Computed values

With HSE06 hybrid DFT, we obtain for CsBaBr3 (space group I4/mcm) a heat of formation of -2.27 eV per atom.
With RPA@r2SCAN, we obtain for TiFeNiSi2 (space group No. 119) a heat of formation of -0.43 eV per atom.
With MS2, we obtain for chalcopyrite CuBSe2 (space group No. 122) (remark: doubtful: it includes the strain energy of another functional's geometry) a heat of formation of -0.11 eV per atom.
Calculations on Sn6SiO8 (space group No. 216) with HSE06 hybrid DFT yield a heat of formation of -1.54 eV per atom.
Calculations on Co4Ti3Ni (space group No. 229) with r2SCAN+rVV10 yield a heat of formation of -0.26 eV per atom.
Calculations on PbSnS2 (space group No. 12) with PET-OMat-S (machine-learned potential) yield a heat of formation of -0.49 eV per atom.
With r2SCAN meta-GGA, we obtain for HgCd4SSe4 (space group No. 160) a heat of formation of -0.67 eV per atom.
With MACE-MPA-0 (machine-learned potential), we obtain for Li2Nb2Se3S (space group No. 156) a heat of formation of -1.12 eV per atom.
With GAM, we obtain for In4AlAs3Sb2 (space group No. 8) (remark: doubtful: it includes the strain energy of another functional's geometry) a heat of formation of 0.03 eV per atom.
Calculations on Y3ScP4 (space group No. 221) with r2SCAN meta-GGA yield a heat of formation of -1.80 eV per atom.
In the lab, LaFeO3 (Pnma) shows a formation enthalpy of -1374 kJ/mol (298 K). Calculations on rhombohedral lanthanum ferrite with vdW-DF-cx (remark: doubtful) yield a heat of formation of -2.76 eV per atom.
In the lab, PdSi (Pnma) shows a formation enthalpy of -54 kJ/mol. With rSCAN, we obtain for PdSi (space group P213) (remark: doubtful: it includes the strain energy of another functional's geometry) a heat of formation of -0.29 eV per atom.
Calculations on MgZn3Te3Se (space group Amm2) with DFT (PBEsol) yield a heat of formation of -0.52 eV per atom.
With MACE-MPA-0 (machine-learned potential), we obtain for LiMg3Zn6Al2 (space group No. 160) a heat of formation of -0.12 eV per atom.
Calculations on Be2Pb2PAs3 (space group No. 5) with r2SCAN meta-GGA yield a heat of formation of -0.11 eV per atom.
With MS1, we obtain for Ga4BP5 (space group No. 160) a heat of formation of -0.29 eV per atom.
Calculations on SbB3As4 (space group No. 115) with PET-MAD-S 1.6 (machine-learned potential) yield a heat of formation of 0.13 eV per atom.
Calculations on Ca4Ni (space group No. 221) with MS2 yield a heat of formation of 0.06 eV per atom.
With optB88-vdW, we obtain for SrCa2Te3 (space group No. 164) a heat of formation of -1.88 eV per atom.
With DFT (PBEsol), we obtain for VRh3Ga2 (space group No. 123) a heat of formation of -0.60 eV per atom.
With HSE06 hybrid DFT, we obtain for titanium orthosilicate (TiSiO4) (space group No. 65) (remark: doubtful: it includes the strain energy of another functional's geometry) a heat of formation of -2.95 eV per atom.
With r2SCAN+SOC, we obtain for W3V2C5 (space group P-6m2) a heat of formation of -0.20 eV per atom.
Experiment gives GeBi2Te4 (R-3m) a formation enthalpy of -114 kJ/mol. Calculations on GeBi2Te4 (space group No. 166) with rVV10 yield a heat of formation of -0.19 eV per atom.
With TPSS, we obtain for Zr3NbN2 (space group No. 38) (remark: doubtful: it includes the strain energy of another functional's geometry) a heat of formation of -1.22 eV per atom.